Calculated properties

The (001) surface of Ca4PtAu (space group C2/c) (8.2 Å film) was studied in HSE06, where its WF equals 2.90 eV.

Within optB88-vdW, Zn on the In site in In₃Hf₁₀Sb₃ (space group No. 189) (on 1 of 6 sublattice sites) is found to have a density of states within about 0.4 eV of the Fermi energy of 0.616 states/eV per atom.

Within optPBE-vdW, a neutral La vacancy in Sr2LaMn2O7 (space group I4mm) (48-atom cell) is found to have a spin polarization near EF of 85.49 %, a net spin magnetization integrated over the cell of 25 Bohr magnetons and a maximum local spin moment of 2.790 Bohr magnetons.

Within r2SCAN, Mo on the Ta site in Cr₄TaSc (space group No. 216) (25% Mo-doped) is found to have a unit cell dimension a of 6.942 angstrom, a ⟨d⟩ from the doped site to its 16 NNs of 2.902 angstrom and a relative change in volume per atom of -0.736 %.

Within HSE06, neutral H in an interstitial position in Ir₇Ta (space group No. 225) (in the iridium-rich limit, using a cell of 32 atoms) (remark: doubtful: it includes the strain energy of another functional's geometry) is found to have a defect formation enthalpy ΔHf of 0.74 eV.

Within r2SCAN+rVV10, In substituting for Zr in WZrSe3Te (space group P-3m1) (16.7% In) is found to have a density of states within about 0.4 eV of the Fermi energy of 0.237 states/eV per atom.

The (110) surface of Ti2WAl (space group P4/mmm) (11.4 Å film) was studied in LDA, where its density of states within about 0.2 eV of the Fermi energy equals 0.938 states/eV per atom.

Cd5STe3Se (space group Pm) was studied in PET-OMat-S (machine-learned potential), where its K0 equals 39 GPa.

Within HSE06, a neutral Bi-site vacancy in InBi (indium bismuthide) (space group No. 87) (in the indium-rich limit, using a cell of 24 atoms) (remark: doubtful: it includes the strain energy of another functional's geometry) is found to have a defect formation enthalpy ΔHf of 0.62 eV.

Within SevenNet-l3i5 (machine-learned potential), ordered CuAl₀.₇₅Ga₀.₂₅O₂ (space group No. 12) is found to have a V/N of 10.5 Å³ per atom.

Within mBEEF, CuSiO₃ (copper metasilicate) (space group No. 51) (remark: not the ground state) is found to have a calculated largest gap near EF of 1.628 eV and a calculated gap between the highest occupied and lowest unoccupied levels of 1.495 eV. When CuSiO3 (dehydrated dioptase, R-3) is measured, the band gap is 3.52 eV (powder, 300 K, UV-VIS reflectance).

Within PBEsol, LaMgSr₄ (space group No. 38) is found to have a V/N of 42.5 Å³ per atom.

CuPd₈(110) (space group No. 139) (t_film = 5.8 Å) was studied in r2SCAN, where its density of states within about 0.2 eV of the Fermi energy equals 1.543 states/eV per atom.

Within BEEF-vdW, Zr on the Hf site (9-fold site) in Ga₃CuHf₃ (space group No. 12) (on 1 of 18 sublattice sites) (remark: doubtful: it includes the strain energy of another functional's geometry) is found to have a ΔE_sub of -0.25 eV.

Within PBEsol, a neutral Cd interstitial in EuCd2Sb2 (space group P-3m1) (30-atom cell, from the pure elements) is found to have a defect formation enthalpy ΔHf of 1.28 eV.

HgBaAsF(100) (space group No. 129) (t_film = 8.9 Å) was studied in HSE06 (remark: doubtful: it includes the strain energy of another functional's geometry), where its specific surface energy equals 0.45 J m⁻².